When orthorhombic CTi3 in Immm, no. 71 is calculated with SCAN+rVV10, the density of electronic states g(E) within roughly 0.2 eV on either side of the Fermi level is 0.872 states/eV per atom and the mean Fermi speed is 2.477 10⁵ m/s.
We ran r2SCAN+rVV10 on rhombohedral CrF6Zn in R-3, no. 148 and found that its atomic volume is 11.4 Å³ per atom.
We ran HSE06 on trigonal Al2GaN6Sc3 in P3m1, no. 156 and found that its calculated energy gap is 4.33 eV.
We ran MS-B86bl on hexagonal AuC2SnTi4 in P-6m2, no. 187 and found that its density of electronic states g(E) within roughly 0.2 eV on either side of the Fermi level is 0.637 states/eV per atom.
When tetragonal Mg3Sc4Ta in P4/mmm, no. 123 is calculated with rVV10 (remark: doubtful: it includes the strain energy of another functional's geometry), the enthalpy of formation is 0.02 eV/atom.
When unstrained Zn2V2O7 (C2/c) is measured, the static permittivity is 9.67 (polycrystal, microwave dielectric measurement). When α-zinc pyrovanadate in C2/c, no. 15 (+3% equibiaxial strain in (001), other strain components zero) is calculated with PBEsol, the low-frequency dielectric constant is 11.1.
When CaPb4S5 in Immm is calculated with HSE06, the calculated energy gap is 1.31 eV.
We ran PBEsol on tetragonal Br2Cl4Cs2Ge in I4/mmm, no. 139 and found that its lowest Γ-point phonon frequency excluding acoustic modes (imaginary reported as negative) is 40.37 1/cm, its direction-averaged optical dielectric constant is 3.234 and its static refractive index n(0) averaged over directions is 1.798.
When tetragonal cadmium diarsenide in I4_122, no. 98 (biaxial ε_∥ = -1.5%, (110) plane) is calculated with PET-OMat-S (machine-learned potential), the atomic volume is 26.1 Å³ per atom.
We ran r2SCAN on trigonal AsGa6P2Sb3 in P3m1, no. 156 (remark: without LO-TO splitting) and found that its maximum zone-center phonon frequency (no LO-TO splitting) is 354 1/cm.
We ran PBEsol on rhombohedral AuLaO2 in R-3m, no. 166 (at p = 8 GPa) (remark: without LO-TO splitting) and found that its maximum zone-center phonon frequency (no LO-TO splitting) is 687 1/cm.
We ran PET-OMAD-S (machine-learned potential) on tetragonal PdRhSc2 in P4/mmm, no. 123 and found that its B_0 is 125 GPa.
We ran r2SCAN on tetragonal Ca2GaInN2 in P4mm, no. 99 and found that its lowest Γ-point phonon frequency excluding acoustic modes (imaginary reported as negative) is 103.9 1/cm.
When orthorhombic BrF3PdTl2 in Amm2, no. 38 is calculated with SevenNet-l3i5 (machine-learned potential), the elastic-constant Debye temperature T_D is 105.4 K.
We ran HSE06 on orthorhombic InN6Sc4Y in Pmmm, no. 47 and found that its theoretical density is 5.363 g/cm^3, its average nearest-neighbor distance ⟨d_NN⟩ is 2.246 Å, its unit-cell edge length a is 3.241 Å, its lattice constant b is 4.604 Å, its unit cell dimension c is 9.703 Å and its average In-site bond length (6 nearest neighbors) is 2.319 Å.
When CuZn3Te4 in P-43m (-2% biaxial strain in the (110) plane) is calculated with TM, the density of electronic states g(E) within roughly 0.2 eV on either side of the Fermi level is 0.484 states/eV per atom.
When orthorhombic B2Cr2In in Cmmm, no. 65 (+3% strain applied along the [010] axis) is calculated with PBEsol, the atomic volume is 10.7 Å³ per atom.
We ran PET-OMat-S (machine-learned potential) on monoclinic Rh2Ti in P2/m, no. 10 and found that its atomic volume is 14.5 Å³ per atom.
We ran evGW@r2SCAN on stannite-type CdCu2SiTe4 (biaxial ε_∥ = +1.5%, (001) plane) and found that its calculated E_g (direct) is 1.018 eV.
When tetragonal ScTaY in I4mm, no. 107 is calculated with SevenNet-l3i5 (machine-learned potential), the elastic modulus C44 is 10.63 GPa, the Hill-averaged Poisson ratio is 0.442, the longitudinal acoustic velocity (polycrystalline average) is 3.786 km s⁻¹, the polycrystalline shear wave velocity is 1.218 km s⁻¹ and the elastic-constant Debye temperature T_D is 144.2 K.
When monoclinic Br4Cl2HfTl2 in C2/m, no. 12 is calculated with DD-r2SCANH, the calculated E_g (direct) is 5.310 eV.
When 1T-vanadium diselenide in P-3m1, no. 164 (+1% strain applied along the [0001] axis) is calculated with PBEsol+DMFT, the maximum long-time d-shell magnetic moment in the paramagnetic phase is 0.623 μ_B, the largest instantaneous d-shell moment m_inst is 1.929 μ_B and the quasi-particle mass in units of the bare band mass is 1.612.
We ran r2SCAN+SOC on cubic C4Nb3Ta in Pm-3m, no. 221 and found that its atomic volume is 11.2 Å³ per atom.
When orthorhombic Al4InN5 in Imm2, no. 44 is calculated with PET-MAD-S 1.6 (machine-learned potential), the enthalpy of formation is -1.30 eV/atom.